Computed values

According to PET-OMat-S (machine-learned potential), Ga3NAs2 (I-4m2) (on the lattice of Al3NAs2) has a bulk modulus of 101 GPa. At the r2SCAN level, Si3GeO8 (P1) (remark: doubtful) shows a hole mass (harmonic mean over directions) of 4.664 m_e. According to PBEsol, CuAu-ordered GaAlN2 (P-4m2) has a density of 4.743 g/cm³ and a mean distance to the nearest neighbour of 1.908 Å. At the PBE level, Co3Ru3MoW (Pm) shows an energy of formation of -0.06 eV/atom. According to PBEsol, InP (P63mc) (on the lattice of InAs) (remark: without LO-TO splitting) has a top optical phonon of 282 cm-1. Experiment gives unstrained InP (zinc blende (B3), F-43m) a highest zone-centre phonon of 306.9 cm⁻¹ (confocal micro-Raman). At the PBE+D3(BJ) level, Ge-I (at 8 GPa) shows a volume of 21.0 Å³/atom. In the lab, Ge (Fd-3m) at ambient pressure shows a volume of 22.64 Å³/atom (298 K, diffraction). According to r2SCAN, Al2InScO6 (R32) (R32 order with 100% unlike pairs) has a calculated band gap of 4.18 eV. According to PBE, ZrNb2TiSi4 (Pmm2) has a lattice constant a of 3.657 Å, a lattice constant b of 7.624 Å, a lattice constant c of 4.640 Å, a density of 5.612 g/cm³, a mean distance to the nearest neighbour of 2.634 Å and a shortest distance from Si to its first shell of neighbours of 2.611 Å. According to LAK, PbHfGeSiO8 (P-1) has a calculated smallest direct gap of 2.020 eV. According to revPBE, MoRu (P4/mmm) has a density of states within about 0.2 eV of the Fermi level of 1.027 states/eV per atom and a mean Fermi velocity of 6.216 10⁵ m/s. At the LDA level, a freestanding sheet of VHfS4 (+1.6% uniaxial strain in its plane, at right angles to a shortest lattice vector) shows a density of states within about 0.2 eV of the Fermi level of 0.539 states/eV per atom, a spin polarisation near the Fermi level of 82.91 % and a largest spin moment on one atom of 0.924 μB. At the PBE level, cubic ZnS shows a shear modulus (Hill average) of 33.28 GPa, a Young's modulus (Hill average) of 86.24 GPa, an elastic constant C11 of 97.60 GPa, an elastic constant C12 of 56.68 GPa and an elastic constant C44 of 46.11 GPa. In the lab, ZnS (F-43m) shows a shear modulus of 31.2 GPa (β), a Young's modulus of 75 GPa (zincblende), a C11 of 98.1 GPa (zinc blende), a C12 of 65.34 GPa (cubic, single crystal, 298 K) and a C44 of 44.83 GPa (cubic, single crystal, 300 K, ultrasonic).